First-principles data

intermetallic Sc2NiPd (P4/mmm), (1,1) superlattice by DFT-LDA → electronic density of states near the Fermi level (within about 0.4 eV) 0.719 states/eV per atom
Sc6SiGeS4 (Pmmm), (1,1) superlattice by GGA-PBEsol → electronic density of states near the Fermi level (within about 0.4 eV) 0.323 states/eV per atom
mercury tin selenide HgSnSe (Cmme) by r2SCAN meta-GGA → electronic density of states near the Fermi level (within about 0.4 eV) 0.140 states/eV per atom
WNbSe2S2 (P3m1), (4,4) superlattice by r2SCAN+D3(BJ) → electronic density of states near the Fermi level (within about 0.4 eV) 0.396 states/eV per atom
vanadium tin antimonide V2SnSb (Pmmm), (1,1) superlattice by LAK → electronic density of states near the Fermi level (within about 0.4 eV) 0.603 states/eV per atom
intermetallic YScAu2Cd2 (P4mm), (2,2) superlattice by r2SCAN meta-GGA → electronic density of states near the Fermi level (within about 0.4 eV) 0.472 states/eV per atom
intermetallic TaMnNi2 (I4/mmm) by PBEsol+SOC → electronic density of states near the Fermi level (within about 0.4 eV) 0.806 states/eV per atom, largest single-site spin moment (m_max) 2.231 μB, highest atom-resolved orbital moment mL in absolute value 0.025 μB
Zr3Ti3CN2 (P31m), (1,1) superlattice by HISS → electronic density of states near the Fermi level (within about 0.4 eV) 0.327 states/eV per atom, spin polarization near the Fermi level -0.17 %, largest single-site spin moment (m_max) 0.423 μB
intermetallic Ti3Pt (Pm-3m) by mBEEF → electronic density of states near the Fermi level (within about 0.4 eV) 1.362 states/eV per atom
intermetallic Zr2PdAuGa2 (P-6m2), (1,1) superlattice by DFT-LDA → electronic density of states near the Fermi level (within about 0.4 eV) 0.593 states/eV per atom
erbium bismuth selenide Er2BiSe (R-3m) by GGA-PBEsol (remark: doubtful) → electronic density of states near the Fermi level (within about 0.4 eV) 2.969 states/eV per atom
intermetallic CdZn2Bi2 (P-3m1) by WC → electronic density of states near the Fermi level (within about 0.4 eV) 0.352 states/eV per atom
intermetallic Cu3Ir (P63/mmc) by OFR2 → electronic density of states near the Fermi level (within about 0.4 eV) 0.913 states/eV per atom
intermetallic TaNbCr3Co (P2/m), (1,1) superlattice by DFT-LDA → electronic density of states near the Fermi level (within about 0.4 eV) 1.328 states/eV per atom, largest single-site spin moment (m_max) 0.009 μB
Sc3Hf (P21/m) by r2SCAN meta-GGA (remark: doubtful: the average over energy may be far from the value at the Fermi level itself, and can even change the other way) → electronic density of states near the Fermi level (within about 0.4 eV) 1.413 states/eV per atom
intermetallic Cu2Al3 (P-3m1) by rev-vdW-DF2 → electronic density of states near the Fermi level (within about 0.4 eV) 0.261 states/eV per atom
molybdenum tungsten boride MoWB (P4/mbm), (1,1) superlattice by rMGGAC → electronic density of states near the Fermi level (within about 0.4 eV) 0.537 states/eV per atom
intermetallic ScAgCuIn (F-43m) by DFT-LDA → electronic density of states near the Fermi level (within about 0.4 eV) 0.371 states/eV per atom
BaSrZn2Si2 (P4mm) by AM05 → electronic density of states near the Fermi level (within about 0.4 eV) 0.180 states/eV per atom
palladium copper selenide PdCuSe4 (P2/m) by HSEsol → electronic density of states near the Fermi level (within about 0.4 eV) 0.328 states/eV per atom
intermetallic LaYPt4Ga4 (P4mm), (1,1) superlattice by v2-sregTM → electronic density of states near the Fermi level (within about 0.4 eV) 0.576 states/eV per atom
Ti6SnPb (Pm-3), 1 + 1 superlattice by r2SCAN+rVV10 → electronic density of states near the Fermi level (within about 0.4 eV) 1.409 states/eV per atom
orthorhombic copper germanium selenide by DFT-LDA → electronic density of states near the Fermi level (within about 0.4 eV) 0.204 states/eV per atom
intermetallic TaCuNiPd (P21/m), (1,1) superlattice by r2SCAN meta-GGA → electronic density of states near the Fermi level (within about 0.4 eV) 0.543 states/eV per atom
BaSrZn4Bi4 (Pmmn), 2 + 2 superlattice by r2SCAN meta-GGA (remark: doubtful: the k-mesh, or the interpolation on it, may be too coarse) → electronic density of states near the Fermi level (within about 0.4 eV) 0.271 states/eV per atom
strontium iridium oxide SrIrO3 (Cmcm) by vdW-DF-cx → electronic density of states near the Fermi level (within about 0.4 eV) 0.506 states/eV per atom, spin polarization near the Fermi level -1.48 %, largest single-site spin moment (m_max) 0.101 μB
niobium molybdenum sulfide NbMoS4 (R3m), (1,1) superlattice by BEEF-vdW → electronic density of states near the Fermi level (within about 0.4 eV) 0.386 states/eV per atom
intermetallic FeCoPt2Ni2 (P-6m2), (1,1) superlattice by GGA-PBEsol → electronic density of states near the Fermi level (within about 0.4 eV) 0.989 states/eV per atom, spin polarization near the Fermi level -57.63 %, largest single-site spin moment (m_max) 2.878 μB, μ_orb of the most magnetic element 0.045 μB
hexagonal tantalum diboride by GGA-PBEsol → electronic density of states near the Fermi level (within about 0.4 eV) 0.326 states/eV per atom, isotropic shear modulus μ (Hill approximation) 215.6 GPa, polycrystalline Young's modulus (Hill) 527.8 GPa, single-crystal elastic constant C11 627.9 GPa, single-crystal elastic constant C12 149.7 GPa, single-crystal elastic constant C13 208.7 GPa [observed: shear modulus = 228 GPa (powder), Young's modulus = 478 GPa (ceramic, 298 K, extrapolated to zero porosity)]
intermetallic Au2In2Bi (P-3m1) by GGA-PBEsol → electronic density of states near the Fermi level (within about 0.4 eV) 0.407 states/eV per atom
palladium nickel platinum silicide Pd2NiPtSi2 (P21/m), (2,2) superlattice by GGA-PBEsol → electronic density of states near the Fermi level (within about 0.4 eV) 0.207 states/eV per atom
intermetallic Ti4CoCuAl4 (P4mm), (2,2) superlattice by r2SCAN meta-GGA → electronic density of states near the Fermi level (within about 0.4 eV) 0.715 states/eV per atom